Simulation summary

Ca24Co5RhO36 (P-3, no. 147)
functional: r2SCAN+U
calculated band gap: 0.35 eV

La24YGa7O48 (Cm, no. 8)
functional: r2SCANh
calculated band gap: 5.19 eV

MgCdZn2Te4 (I-42m, no. 121)
functional: HSE06
calculated band gap: 2.24 eV

La2NiCoO6 (R-3, no. 148)
functional: HSE06
calculated band gap: 1.71 eV

MgAs4 (P41212, no. 92)
functional: HSE06
calculated band gap: 1.43 eV

Sr17MgCu18P18 (P-3m1, no. 164)
functional: HSE06
calculated band gap: 0.53 eV

ZnCoFe4O8 (F-43m, no. 216)
functional: HSE06
calculated band gap: 2.29 eV
measured: ZnCoFe4O8 (alloy, Fd-3m): band gap = 1.31 eV (diffuse reflectance)

BaCu2GeTe4 (Ama2, no. 40)
functional: HSE06
calculated band gap: 0.38 eV

PbAuO2 (P-1, no. 2)
functional: HSE06
calculated band gap: 1.12 eV

ScCd8Ga7P8S8 (P1, no. 1)
functional: r2SCANh
calculated band gap: 2.48 eV

K2NdBr5 (Pnma, no. 62)
functional: HSE06
remark: 4f levels left out
calculated band gap: 5.12 eV

PbSn(BO3)2 (R-3, no. 148)
functional: HSE06
calculated band gap: 5.00 eV